{"formula": "Sn3P4", "sg": "P63/m", "xc": "PET-MAD-S 1.6 (machine-learned potential)", "remark": "without LO-TO splitting", "ω_max(Γ) [1/cm]": 381}
{"formula": "Mg2SiO4", "sg": "P-3m1", "case": "+3% biaxial strain in the (10-10) plane", "observed": "unstrained Mg2SiO4 (Fd-3m): highest zone-centre phonon = 834 cm⁻¹ (Raman)", "xc": "GGA-PBEsol", "remark": "without LO-TO splitting", "ω_max(Γ) [1/cm]": 910}
{"formula": "rutile germanium dioxide", "case": "at 7.5 GPa", "observed": "GeO2 (rutile, P42/mnm) at ambient pressure: highest zone-centre phonon = 870 cm⁻¹ (single crystal, B2g, Raman)", "xc": "GGA-PBEsol", "remark": "without LO-TO splitting", "ω_max(Γ) [1/cm]": 857}
{"formula": "orthorhombic Al₅P₂As₂Sb", "sg": "Imm2, No. 44", "xc": "SevenNet-l3i5+D3(BJ) (machine-learned potential)", "remark": "without LO-TO splitting", "ω_max(Γ) [1/cm]": 414}
{"formula": "orthorhombic tungsten triselenide", "sg": "Cmcm, No. 63", "xc": "PET-OMAD-S (machine-learned potential)", "remark": "without LO-TO splitting", "ω_max(Γ) [1/cm]": 281}
{"formula": "orthorhombic Hg₄SSe₂Te", "sg": "Amm2, No. 38", "xc": "Stillinger-Weber (force field)", "remark": "without LO-TO splitting", "ω_max(Γ) [1/cm]": 324}
{"formula": "GaAsP2Se6", "sg": "R3", "xc": "r2SCAN+rVV10", "remark": "without LO-TO splitting", "ω_max(Γ) [1/cm]": 471}
{"formula": "wurtzite magnesium telluride", "case": "-1% biaxial strain in the (0001) plane", "xc": "GGA-PBE", "remark": "without LO-TO splitting", "ω_max(Γ) [1/cm]": 259}